DFT results

tetragonal PdN₂F₁₄ (space group I4/m, #87), (001)-plane biaxial strain: +4.5% | DD-RSH-CAM | calculated band gap 9.7 eV
NbRu2Zn (space group Fm-3m) | LDA | volume 14 Å³ per atom
ZrMn2Pd9 (space group P4/mmm) | OFR2 | density of states within about 0.4 eV of the Fermi level 0.705 states/eV per atom | spin polarisation near the Fermi level 4.64 % | largest spin moment on one atom 3.948 μB
WPd12 (space group Im-3) | r2SCAN-L | volume 16 Å³ per atom
rhombohedral Ti₃NiS₆ (space group R3̄, #148) | rSCAN | density of states within about 0.2 eV of the Fermi level 0.314 states/eV per atom
tetragonal Rb₂NbO₃F (space group I4mm, #107) | BLYP (remark: doubtful: it includes the strain energy of another functional's geometry) | formation energy -2.6 eV per atom
monoclinic Rh₂BiAsS₂ (space group P2₁, #4) | r2SCAN | volume 18 Å³ per atom
tetragonal V₅NiSi₂ (space group P4̄m2, #115) | PET-OMat-S (machine-learned potential) (remark: without LO-TO splitting) | highest zone-center phonon 372 cm⁻¹
hexagonal Y₃PdIn₅ (space group P6̄2m, #189), +1.5% [11̄00] uniaxial strain | PBEsol | density of states within about 0.2 eV of the Fermi level 0.321 states/eV per atom | energy relative to the unstrained cell 1.644 meV/atom | uniaxial stress, positive in tension 1.489 GPa
orthorhombic AuZn₅ (space group Cmmm, #65) | HSEsol | density of states within about 0.2 eV of the Fermi level 0.222 states/eV per atom
orthorhombic Ta₅Pb (space group Cmmm, #65) | LDA | calculated band gap 0.0 eV
orthorhombic Ba₂Sc₂O₅ (space group Pbam, #55), pressure: 4 GPa | HSE06 | volume 15 Å³ per atom
monoclinic SrPb₅Te₆ (space group C2/m, #12) | r2SCANh | calculated smallest direct gap 1.775 eV
RuGe (space group P6/mmm) | r2SCAN | elastic constant C33 312.9 GPa | elastic constant C44 87.59 GPa | Poisson's ratio (Hill average) 0.391
CoNi4Cu2 (space group C2/m) | LDA | calculated band gap 0.0 eV
tetragonal V₅MoRu₄ (space group P4/mmm, #123) | optPBE-vdW | formation energy -0.2 eV per atom
monoclinic Ag₂ZnSnSTe₃ (space group Cm, #8) | PBEsol | bulk modulus 50 GPa
tetragonal NbRu₅PtAl₅ (space group I4̄m2, #119) | SevenNet-l3i5 (machine-learned potential) (remark: without LO-TO splitting) | highest zone-center phonon 350 cm⁻¹
orthorhombic Zr₂N₂Te (space group Immm, #71), (001) plane strained biaxially by +3%, remaining dimensions unchanged | r2SCANh | calculated band gap 0.9 eV
triclinic Rb₄AuI₂Cl (space group P1̄, #2) | HSE06 | calculated smallest direct gap 3.746 eV
trigonal Ga₄Al₂As₃P₃ (space group P3m1, #156) | PBEsol | elastic constant C13 37.92 GPa | elastic constant C33 156.5 GPa | elastic constant C44 40.48 GPa | Poisson's ratio (Hill average) 0.253 | Vickers hardness (empirical estimate) 6.944 GPa | longitudinal speed of sound in a polycrystal 5.755 km/s
triclinic Zn₂In₂GaGe (space group P1, #1), (001)-plane biaxial strain: -1.6% | HISS+SOC | calculated band gap 0.0 eV
trigonal TaMoSSe₃ (space group P3̄m1, #164), pressure: 8 GPa | r2SCAN+rVV10 | density of states within about 0.4 eV of the Fermi level 0.326 states/eV per atom
hexagonal Nb₃AlN₂ (space group P6₃/mmc, #194) | HSEsol | volume 13 Å³ per atom
Co7Ge (space group Pmm2) | r2SCAN | density of states within about 0.2 eV of the Fermi level 0.746 states/eV per atom | spin polarisation near the Fermi level -58.29 % | largest spin moment on one atom 1.870 μB
W5SiN6 (space group P3m1) | SCAN | density of states within about 0.4 eV of the Fermi level 0.481 states/eV per atom
rhombohedral AgSn₂Sb (space group R3̄m, #166), (0001)-plane biaxial strain: -1.5% | PBEsol | calculated band gap 0.0 eV
tetragonal TiIr, -1.6% [001] uniaxial strain | TPSS | volume 15 Å³ per atom; vs measured: unstrained TiIr (P4/mmm): volume 14.74 Å³/atom (diffraction)
rhombohedral Pb₇SSe₄Te₂ (space group R3̄m, #166), under uniaxial strain of +1.6% in the [112̄0] direction, other dimensions fixed | r2SCAN (remark: doubtful) | electron effective mass 0.16 electron masses
YRu (space group R-3m) | r2SCAN | density of states within about 0.2 eV of the Fermi level 0.708 states/eV per atom | mean Fermi velocity 5.489 10⁵ m/s | shear modulus (Hill average) 25.27 GPa | Young's modulus (Hill average) 69.96 GPa | energy relative to the CsCl type structure 369.1 meV/atom | Poisson's ratio (Hill average) 0.384
CrBrI2 (space group Ama2) | r2SCAN (remark: not the ground state) | magnetic moment 0.8 μB per atom
triclinic PdPt₃Si₄ (space group P1̄, #2), -1.5% [100] uniaxial strain | AM05 | density of states within about 0.4 eV of the Fermi level 0.252 states/eV per atom